DFT results

PBEsol predicts that LiPt in P-6m2 has an average Fermi velocity of 8.645 10⁵ m/s, an unscreened plasma energy averaged over polarisation directions of 6.833 eV, an in-plane Drude plasma frequency of 8.000 eV, a bare c-axis plasma frequency ωp,c of 3.473 eV, an orientation-averaged ρλ product of 9.715 10⁻¹⁶ Ω m² and an in-plane ρ0 × λ (⊥ c) of 7.284 10⁻¹⁶ Ω m².

PET-OMAD-S (machine-learned potential) gives Al2PN in P-4m2 an average volume per atom of 14.8 A^3/atom.

PBEsol gives 6H-SiC in P63mc a G_Hill of 186.5 GPa, an isotropic Young's modulus in the Voigt–Reuss–Hill (VRH) scheme of 436.9 GPa, an E − EZB of -1.18 meV per atom, a ν (Hill average) of 0.171 and a Vickers hardness (empirical model) of 28.16 GPa. When it is measured, the shear modulus is 194 GPa (6H, ceramic, representative of fully dense polycrystal), the Young's modulus is 448 GPa (6H), the Poisson's ratio is 0.16 (α (mainly 6H), ceramic, hot-pressed, Al-based sintering aid, ultrasonic wave speeds) and the Knoop hardness is 2480 kgf/mm² (6H).

PET-OMat-S (machine-learned potential) gives stishovite (SiO2) in P42/mnm an average volume per atom of 8.0 A^3/atom. Experiment gives it a volume of 7.75 Å³/atom (diffraction).

PBEsol predicts that Ca2N in R-3m (+1.5% biaxial strain in the (0001) plane, other dimensions held) (remark: without LO-TO splitting) has a top zone-centre optical mode of 390 cm^-1.

PBEsol gives AlSb in F-43m an average volume per atom of 29.2 A^3/atom. In experiments on it, the volume is 28.86 Å³/atom (diffraction).

HSE06@PBE predicts that α-LiAlO2 in R-3m (-4.5% uniaxial strain along [0001]) has a theoretical electronic band gap of 8.38 eV.

PBEsol on HSE06 bands+SOC gives NaCl-type CaS (at 2 GPa) a mean mobility of electrons over crystal directions at 300 K of 93.58 cm²/(V s) and a μh (300 K, directional average) of 40.67 cm²/(V s).

PBEsol gives ordered K2Te0.25Se0.75 in Pm-3m (remark: doubtful) a directional harmonic mean hole mass ⟨1/mh*⟩⁻¹ of 2.668 m_0.

PBE0@PBE predicts that SrMg2As2 in P-3m1 has a theoretical minimum direct band gap of 2.974 eV.

PBEsol predicts that AgCuSn in R3m has a lowest zone-centre optic mode frequency (negative when imaginary) of 65.22 cm^-1.

rSCAN gives B2PSb in P-4m2 (at 2 GPa) a directional harmonic mean hole mass ⟨1/mh*⟩⁻¹ of 0.229 m_0.